DFT results

## ScOBr in Cmcm
r2SCAN+rVV10 results
average volume per atom: 21 A^3/atom
experimental value: ScOBr (Pmmn): volume = 20.36 Å³/atom (293 K, diffraction)

## γ-CuTi-type AgTi
GGA-PBEsol results
average volume per atom: 17 A^3/atom
experimental value: AgTi (P4/mmm): volume = 17.17 Å³/atom (diffraction)

## SnB4O7 in Pmn21
r2SCAN+rVV10 results
average volume per atom: 8 A^3/atom

## Br₇SeTa₃ in P3m1
r2SCAN+rVV10 results
average volume per atom: 26 A^3/atom